| Crystal | Symmetry | observed | Theory | Result |
|---|---|---|---|---|
| pyrite-type NiSe2 | - | - | OFR2 | net magnetic moment μ 0.00 μ_B/atom |
| hcp Ru | P63/mmc, No. 194 | shear modulus = 172 GPa, Young's modulus = 411.88 GPa, Poisson's ratio = 0.25 (hcp, 298 K, annealed), C11 = 563 GPa (hcp, 300 K), C12 = 187.8 GPa (hcp, single crystal, 298 K), C13 = 168.2 GPa (hcp) | OFR2 | shear modulus (isotropic average) 210 GPa; aggregate Young's modulus 523 GPa; Poisson's ratio (polycrystalline average) 0.247; second-order elastic constant C11 615 GPa; second-order elastic constant C12 203 GPa; second-order elastic constant C13 192 GPa |
| 3R-CuCrO2 | - | bulk modulus = 156.7 GPa (powder, high-pressure X-ray diffraction) | revPBE+D3 | bulk modulus 152 GPa |
| monoclinic CuNb3O8 | P21/c, No. 14 | - | RPBE | formation enthalpy -2.18 eV atom⁻¹ |
| hexagonal Ta4AlC3 | P63/mmc, No. 194 | bulk modulus = 261 GPa (powder, anvil cell compression) | LAK | bulk modulus 246 GPa |
| KTP-type TlTiO(PO4) | - | - | r2SCAN+rVV10, corrected for spin-orbit coupling | formation enthalpy -2.58 eV atom⁻¹ |
| Laves phase CsBi2 | Fd-3m | - | vdW-DF2 | formation enthalpy -0.36 eV atom⁻¹ |
| marcasite-type RuAs2 | Pnnm | band gap = 0.69 eV (powder, temperature-dependent resistivity) | PBE0 | computed band gap 1.59 eV |
| monoclinic ICl | P21/c, No. 14 | - | HSE06+D3 | length of lattice vector a 11.904 angstrom; cell length b 4.294 angstrom; cell length c 11.622 angstrom; lattice angle β 116.59 degrees |
| hexagonal Na3Sb | - | a = 5.36, c = 9.5 Å (α, hexagonal) | vdW-DF-cx | length of lattice vector a 5.361 angstrom; cell length c 9.535 angstrom |
| orthorhombic LaScO3 | Pnma, No. 62 | band gap = 6.0 eV (onset of optical conductivity) | vdW-DF-cx | computed minimum direct band gap 3.94 eV |
| zinc blende ZnSe | - | volume = 22.55 Å³/atom (diffraction) | PET-MAD (a learned potential that was trained on r2SCAN), at its own relaxed structure and not DFT's | average volume per atom 22.7 Å3/atom |